Simulation summary

According to HSE, the (010) surface of K2HOBr (P21/m) (4.2 Å film) has a surface energy σ of 0.22 J/m^2.

According to SevenNet-0 (machine-learned potential), NbO₄V (Cmcm) has a G_VRH of 27.85 GPa, a Hill Young's modulus E_H of 73.75 GPa, a highest Γ-point phonon frequency of the simulation cell of 882.8 cm⁻¹, a Poisson's ratio (Voigt–Reuss–Hill average) of 0.324, an isotropic aggregate V_P of 5.078 km/s and a polycrystalline transverse sound velocity of 2.590 km/s.

At the DFT-LDA level, O₇PSn₂Sr₄ (Cm) (middle pair) shows a calculated largest gap near E_F of 0.300 eV and a calculated energy gap between occupied and unoccupied states of 0.300 eV.

According to r²SCAN, a neutral Se antisite on the S site (Se_S) (site 3 of 5) in CdS₅SeZn₅ (Cm) (36-atom cell) has a calculated largest gap near E_F of 1.937 eV and a calculated energy gap between occupied and unoccupied states of 1.937 eV.

At the rVV10 level, a 2D slab of BiHO₆Se₂ (Cc) (3 layers) shows a CBM effective mass of 2.25 m₀.

According to DFT-LDA, AlAu₂Zr (Fm3̄m) has a mean Fermi velocity ⟨v_F⟩ of 6.896 10⁵ m/s.

According to GGA-PBEsol, As₂BaIr (Cmcm) has an elastic Debye temperature θ_D of 231.8 K.

At the HSE level, the (0 0 1) surface plane of Sr₂SiO₄ (strontium orthosilicate) (Fddd) (12.9 Å film) shows a surface energy σ of 0.73 J/m^2.

At the Stillinger-Weber (force field) level, Hg3Se2Te (Cc) shows a G_VRH of 17.02 GPa, a Hill Young's modulus E_H of 45.68 GPa, a Poisson's ratio (Voigt–Reuss–Hill average) of 0.342, an isotropic aggregate V_P of 2.937 km/s, a polycrystalline transverse sound velocity of 1.440 km/s and an elastic Debye temperature θ_D of 155.1 K.

According to r²SCAN, a neutral N interstitial in Cu3Ge (P63/mmc) (24-atom cell) has a largest host-atom relaxation distance of 0.390 Å.

At the GGA-PBEsol level, a Li-on-Zr substitution (Li_Zr) in reidite (zirconium silicate) (1 in 8) shows a calculated largest gap near E_F of 4.027 eV and a calculated energy gap between occupied and unoccupied states of 0.000 eV. Experimentally, undoped ZrSiO4 (amorphous) has a band gap of 6.0 eV.

According to r2SCAN+D3(BJ)-ATM, a neutral Ti vacancy defect (Vac_Ti) in TiTe (titanium monotelluride) (P4/nmm) (32-atom cell) has a density of states within about 0.4 eV of the Fermi energy of 0.542 states/eV per atom.

At the PET-OMat-S+D3(BJ) (machine-learned potential) level, Ti2Pt2InSb (I-42d) shows an atomic volume of 19.5 A^3/atom.

At the optB88-vdW level, a P-on-As substitution (P_As) in As₂MgPd₇Sb₂ (C2/m) (1 in 8) shows a density of states within about 0.4 eV of the Fermi energy of 0.444 states/eV per atom.

At the r²SCAN level, the (0 1 0) surface plane of Br₃K₂Tl (Immm) (9.8 Å film) shows a surface energy σ of 0.12 J/m^2.

At the r²SCAN level, a neutral Sc vacancy in Sc3Pt2Sn3 (P31m) (24-atom cell, from the pure elements) shows an E_f of 2.56 eV.

At the HSEsol level, a 2D slab of AsCaClZn (R3̄m) (1 layer) shows a calculated direct gap E_g,dir of 1.744 eV and a hole effective mass (harmonic mean over directions) of 0.219 m₀.

According to MACE-MPA-0 (machine-learned potential), SrO₂ (strontium peroxide) (Immm) has an atomic volume of 15.7 A^3/atom. In the lab, SrO2 (I4/mmm) shows a volume of 13.76 Å³/atom (diffraction).

According to r²SCAN, a neutral Ti vacancy defect (Vac_Ti) (13-fold site) in RuTi₂ (P4/mmm) (24-atom cell) has a density of states within about 0.4 eV of the Fermi energy of 0.709 states/eV per atom.

At the GGA-PBEsol level, the (110) surface of CrMn2Si (Fm-3m) (7.8 Å film) (remark: doubtful) shows a surface energy σ of 2.93 J/m^2.

At the r²SCAN level, a neutral Ta vacancy defect (Vac_Ta) in Ni₆TaZn (P4/mmm) (32-atom cell, from the pure elements) shows an E_f of 3.77 eV.

At the GGA-PBEsol level, HfPV₂ (Cmcm) shows a bulk modulus of 189 GPa.

According to HSEsol, stannite copper cadmium germanium selenide has a strong-absorption onset (α = 10 μm⁻¹) of 1.797 eV, a R(589 nm) of 33.51 %, an optical constant n at 589 nm of 3.374, a k at 589 nm of 1.080, an optical constant n at 193 nm of 2.147 and a k at 193 nm of 1.629.

According to GAM, AgNi₃SbSn₂ (Cm) has a density of states within about 0.2 eV of the Fermi energy of 0.449 states/eV per atom.

At the HSE level, the (0 1 0) surface plane of AlGaInP₃ (Cc) (5.9 Å film) shows a calculated direct gap E_g,dir of 1.507 eV.

According to GGA-PBEsol, Cu₄Pd₅Pt (P2/m) has a density of states within about 0.4 eV of the Fermi energy of 0.886 states/eV per atom and a ΔH_mix relative to Pt₃Cu₂ (R3̄m) and Pd₃Cu₂ (R3̄m) of -2.232 meV atom⁻¹.

According to HSE12s, AuCo₂Zr₃ (P4/mmm) has a spin polarisation near the Fermi level of 29.06 % and a largest atomic spin magnetic moment of 1.927 μ_B.

According to HISS, AgCaF₃ (R3c) has a calculated direct gap E_g,dir of 5.381 eV.

At the r²SCAN level, Be₂F₈NaRb₃ (P3̄m1) shows a lattice parameter a of 5.722 Å and a lattice parameter c of 7.452 Å. Measurements on it find a = 5.805, c = 7.556 Å (diffraction).

According to GGA-PBEsol, a (001) film of CrAl2 (about 12 Å thick, with Ga for the outermost Al) has an average nearest-neighbor distance of 2.653 Å, an out-of-plane distance between the outermost atoms of 9.956 Å and a d_NN between a substituted site and the rest of the film of 2.716 Å.

At the r²SCAN level, Hf substituting for Al in AlN (F-43m) (3.7% Hf) shows a lattice parameter a of 4.392 Å, a mean dopant–neighbour distance over the 4 closest atoms of 2.032 Å and a relative variation of the volume per atom of 1.526 %.

At the r²SCAN level, a neutral Nb antisite on the Ta site (Nb_Ta) in CoNbRu₅Ta (P4/mmm) (32-atom cell) shows a density of states within about 0.4 eV of the Fermi energy of 1.060 states/eV per atom.